delta-gallium monoselenide in P6_3mc was studied in PBE+D3(BJ), where its harmonic mean of the directional hole effective masses equals 0.209 m0. In experiments on GaSe (P63mc), the hole mass is 2.16 m_e (film, 1 layer, in the basal plane, room-temperature ARPES).
TaP (tantalum monophosphide) in P-6m2 was studied in PBE, where its min. optical phonon freq. at Γ (imag. as negative) equals 334.1 cm-1.
CoNi2Cu in P2/m was studied in PBE, where its mean density of states in a window of roughly ±0.2 eV centred on EF equals 1.287 states/eV per atom, its mean Fermi velocity ⟨vF⟩ equals 2.408 10⁵ m/s, its spin polarization ratio near the Fermi energy equals -72.26 % and its largest single-site spin moment (m_max) equals 1.639 μ_B.
demicheleite-(I) (bismuth thioiodide) in Pnma (-4.5% strain applied along the [100] axis) was studied in r²SCAN+rVV10, where its cell volume per atom equals 30.4 Å3/atom. In the lab, unstrained BiSI (Pnma) shows a volume of 29.62 Å³/atom (diffraction).